DFT results

compound	symmetry	case	measured	functional	calculated VBM–CBM gap [eV]
SnLa2S5	Pbam, orthorhombic	-	-	HSE06	0.6
MgNi4O5	I4/m	-	-	r²SCAN	2.5
In2HgCa	Cmcm, orthorhombic	-	-	r²SCAN	0.0
Nb3Zr2Hf2H	I-4m2, tetragonal	-	-	r²SCAN	0.0
GeTe (germanium monotelluride)	I4mm, tetragonal	-	GeTe (distorted rock salt, R3m): band gap = 0.6 eV	HSE06	0.7
Ga2Ba3O5Cl2	I213, cubic	-	-	HSE06	5.2
Ga2S3 (gallium sesquisulfide)	Cm, monoclinic	spin polarization neglected	Ga2S3 (Cc): band gap = 3.2 eV	r2SCAN+rVV10	1.3
RbB2F7	P-1, triclinic	-	-	HSE06	10.6
CuGaS2 (copper gallium disulfide)	Pmc21, orthorhombic	spin polarization neglected	CuGaS2 (chalcopyrite, I-42d): band gap = 2.5 eV (298 K)	HSE06	1.9
Sc2Sr3O5Te	P4/mmm, tetragonal	-	-	DD-r2SCANH with spin-orbit coupling	3.9
Nb3K3RbSbO12	R-3m, rhombohedral	-	-	HSE06	4.8
NbOBr2	C2	-	-	HSE06	1.8
K3TlCl4	Pm-3m	-	-	an optimally tuned hybrid with spin-orbit coupling	4.6
AgF (silver monofluoride)	Cmcm, orthorhombic	-	AgF (rocksalt, Fm-3m): band gap = 2.8 eV (indirect)	HSE06	1.0
ZrIn2Br3Cl3	R3, rhombohedral	-	-	HSE06	3.1
ZrCs2H4F2	I4/mmm, tetragonal	-	-	r2SCAN+rVV10	2.2
BiTlF6	R-3, rhombohedral	-	-	r2SCAN+rVV10	2.2
Ba3K3AsP2	Imm2, orthorhombic	-	-	r2SCAN+rVV10	1.4
RbBiS2	C2/c	-	RbBiS2 (R-3m): band gap = 1.36 eV (300 K, thermal gap)	G0W0 with spin-orbit coupling	2.5
MoZnO2Br4	C2, monoclinic	-	-	HSE06	2.4
CaBN	Pnma	-	-	HSE06	0.0
LiNO3	R-3c	-	-	DD-r2SCANH	7.8
PbAg2Li4Si	R-3m, rhombohedral	-	-	r2SCAN+rVV10	0.0
Y2O2S (yttrium oxide sulfide)	P63/mmc, hexagonal	-	Y2O2S (P-3m1): band gap = 4.6 eV	HSE06	4.0